Simulation summary

51R-SiC in R3m was studied in MACE-MPA-0 (machine-learned potential), where its volume equals 11 A^3/atom. When it is measured, the volume is 10.34 Å³/atom (51-layer polytype, diffraction). Within r²SCAN, In3P2As in P-3m1 is found to have an E_f of -0.1 eV per atom. Within WC, AgAu2Bi in F-43m (on the lattice of AgAu2Sn) is found to have a DOS within ~0.2 eV of EF of 0.391 states/eV per atom and a mean magnitude of the group velocity on the Fermi surface of 9.991 10⁵ m/s. ordered Hf0.5Zr0.5O2 in I4_1/a was studied in HSE06@PBE, where its calculated electronic band gap equals 6.3 eV. Within RPBE, ordered Mg0.5Zn0.5Te in R3m (remark: doubtful: it includes the strain energy of another functional's geometry) is found to have an E_f of -0.7 eV per atom. Within revPBE, NaAlO2 in R-3m is found to have a calculated electronic band gap of 1.9 eV. ordered Ge0.5Si0.5O2 in Fmmm was studied in MACE-MPA-0 (machine-learned potential), where its E_f equals -2.3 eV per atom. Li2ZrTeO6 in R3 was studied in SevenNet-l3i5 (machine-learned potential), where its E_f equals -2.1 eV per atom. Within r²SCAN, double perovskite Ba2NiWO6 is found to have an a of 8.078 Å, a density of 7.728 g/cm^3 and an average nearest-neighbor distance ⟨dNN⟩ of 2.137 Å. Measurements on it find a = 8.075 Å (polycrystal, powder X-ray diffraction). Within MACE-MPA-0 (machine-learned potential), Li2TaNbO6 in R3 is found to have a volume of 11 A^3/atom. Fe2Mo in P6_3/mmc (uniaxial strain ε = +1% along [11-20]) was studied in GGA-PBEsol (remark: doubtful), where its magnetization M equals 0.4 μ_B/atom. CoAu2Ag in Pmm2 ((001)-plane biaxial strain: +0.5%) was studied in MACE-MPA-0 (machine-learned potential), where its volume equals 17 A^3/atom. GeZr2TiO8 in Pmm2 was studied in mBJ, where its effective mass of electrons equals 0.99 m₀. HfSiO4 in Cmmm (external pressure of 3 GPa) was studied in GGA-PBEsol, where its c lattice constant equals 2.947 Å, its density equals 7.398 g/cm^3 and its average nearest-neighbor distance ⟨dNN⟩ equals 1.848 Å. As measured, HfSiO4 (hafnon, I41/amd) at ambient pressure has a density of 6.97 g/cm³ (calculated from X-ray cell, synthetic). CsPbBr2Cl in P4/mmm was studied in GW (G₀W₀@LDA), where its calculated lowest direct band-gap energy E_dir equals 2.765 eV. In experiments on CsPbBr2Cl (alloy, Pnma), the band gap is 2.59 eV. orthorhombic NiGe ((001)-plane biaxial strain: +3%) was studied in PET-MAD-S 1.6 (machine-learned potential), where its volume equals 14 A^3/atom. Experimentally, unstrained NiGe (Pnma) has a volume of 13.40 Å³/atom (diffraction). Ga8P5Bi2Sb in R3m was studied in PET-OMAD-S (machine-learned potential), where its bulk modulus B0 equals 61 GPa. Ta2Mo2S5Se3 in Pm ((001)-plane biaxial strain: +1%) was studied in PBE+D3(BJ), where its volume equals 19 A^3/atom. LaScTa2O8 in Cm ((001)-plane biaxial strain: +2%) was studied in MACE-MPA-0 (machine-learned potential), where its volume equals 14 A^3/atom. Within GGA-PBEsol, a sheet of NbReS3Se (remark: doubtful) is found to have a conduction band minimum below the vacuum level of 4.7 eV. Within LDA, CdSrHg2 in Fm-3m is found to have a volume of 23 A^3/atom. BaSrHf2O6 in P4/mmm (+0.8% biaxial strain in the (110) plane) was studied in PET-OMAD-S (machine-learned potential), where its volume equals 14 A^3/atom. AuAlSb4O12 in P2/m ((010)-plane biaxial strain: +0.8%) was studied in PET-MAD-S 1.6 (machine-learned potential), where its volume equals 12 A^3/atom. Within PBE+D3(BJ), ordered GaTe0.5Se0.5 in P-6m2 (-3% strain along [1-100], no Poisson relaxation) is found to have a directionally averaged hole effective mass (harmonic mean) of 0.127 m₀, a strain energy Es of 6.413 meV/atom and an applied uniaxial stress (σ > 0 for tension) of -2.586 GPa.